Simulation summary

r²SCAN gives NbTa2 (Fd-3m) a formation energy of 0.1 eV per atom.
HSE03 gives InSiTe3 (P-31m) (biaxially strained by +2.4% in the (0001) plane) a calculated smallest direct gap of 1.149 eV.
DFT-LDA gives VCo3Zn2 (P4/mmm) a density of states within about 0.2 eV of the Fermi level of 0.595 states/eV per atom.
r2SCAN+D3(BJ)-ATM predicts that TaAu5 (C2/m) (+3% biaxial strain in the (001) plane, other dimensions held) has a density of states within about 0.2 eV of the Fermi level of 0.444 states/eV per atom, an energy relative to the unstrained cell of 33.04 meV/atom and a mean in-plane stress, positive in tension of 9.169 GPa.
r2SCAN+rVV10 predicts that ZrTi2SSe5 (P3m1) has a density of 4.966 g/cm³, a mean distance to the nearest neighbour of 2.571 Å, a lattice constant a of 3.612 Å, a lattice constant c of 18.16 Å and a mean distance from the Ti site to its 6 nearest neighbours of 2.566 Å.
BEEF-vdW gives HfSn2S4Se2 (P-3m1) (remark: without LO-TO splitting) a highest zone-center phonon of 320 cm⁻¹.
r²SCAN predicts that HfSi (F-43m) has an energy relative to the Cmcm structure of 1317 meV/atom.
GGA-PBEsol predicts that ZnCdAl2Ga2O8 (C2/m) has a volume of 10 Å³ per atom.
r²SCAN predicts that TiPd5P (P4/mmm) has a formation energy of -0.6 eV per atom.
r²SCAN gives SrMgAg2In2 (C2/m) a density of states within about 0.4 eV of the Fermi level of 0.385 states/eV per atom.
r2SCAN+D3(BJ)-ATM predicts that BeCdO2 (I-42d) has a lowest optical phonon at the zone centre (negative if imaginary) of 124.1 cm⁻¹, a mean electronic relative permittivity of 4.241, a long-wavelength refractive index (mean over directions) of 2.059 and a birefringence (extraordinary less ordinary index) of -0.018.
optB86b-vdW predicts that MgZn3Zr4Rh4 (I4mm) has a density of states within about 0.4 eV of the Fermi level of 0.637 states/eV per atom.
HSE gives Pt4Ag (I4/m) a calculated band gap of 0.0 eV.
BLYP gives LaNiCu2 (R3m) a formation energy of -0.3 eV per atom.
GGA-PBEsol predicts that HgInSbSe (R3m) (lattice fixed to that of HgInAsSe) has a density of states within about 0.2 eV of the Fermi level of 0.045 states/eV per atom.
rVV10 gives Sc2H2FBr3 (P3m1) a lowest optical phonon at the zone centre (negative if imaginary) of 22.43 cm⁻¹.
rMS-RPBEl gives CsNaC2 (Pmmn) a formation energy of 0.2 eV per atom.
r2SCAN+D4 predicts that silver thiophosphate (Ag3PS4) (I-42m) has a calculated band gap of 1.4 eV. In the lab, Ag3PS4 (Pmn21) shows a band gap of 2.43 eV (powder, diffuse reflectance).
r²SCAN gives Ti2Zr2GeSi (P4mm) a volume of 18 Å³ per atom.
GGA-PBEsol predicts that CdZn3Se4 (P-43m) has a volume of 24 Å³ per atom.
r²SCAN gives β-Sn (I41/amd) (+2.4% biaxial strain in the (100) plane, other dimensions held) a density of states within about 0.2 eV of the Fermi level of 0.464 states/eV per atom, a mean Fermi velocity of 12.78 10⁵ m/s, a Drude plasma energy (mean over directions) of 8.793 eV, a resistivity times mean free path, ρλ (mean over directions) of 8.852 10⁻¹⁶ Ω m², an energy relative to the unstrained cell of 10.50 meV/atom and a mean in-plane stress, positive in tension of 2.436 GPa.
PET-OMAD-S (machine-learned potential) predicts that BaAg2P2 (I4/mmm) has a bulk modulus of 71 GPa.
r²SCAN gives BaCaBiF (P4/nmm) (remark: doubtful) a hole mass (harmonic mean over directions) of 0.942 m_e.
GGA-PBEsol predicts that Y2Tl2Te3S (Cm) has a bulk modulus of 36 GPa.